Within r2SCAN, hexagonal ScFe6Ge6 (#191) (ferromagnetic) is found to have a cell volume per atom of 14 Å^3/atom. When ScFe6Ge6 (P6/mmm) is measured, the volume is 13.66 Å³/atom (diffraction).
In3ScAl2N6 (P31m) (-2.4% uniaxial strain along [11-20], other dimensions held) was studied in HSEsol, where its calculated Eg (direct) equals 2.223 eV.
Within PBEsol, hexagonal Sc6BSnSi (#174) is found to have a cell volume per atom of 19 Å^3/atom.
Within PBE, cubic SrVO3 (#221) (spin-restricted) is found to have a cell volume per atom of 12 Å^3/atom. Experimentally, SrVO3 (Pm-3m) has a volume of 11.35 Å³/atom (diffraction).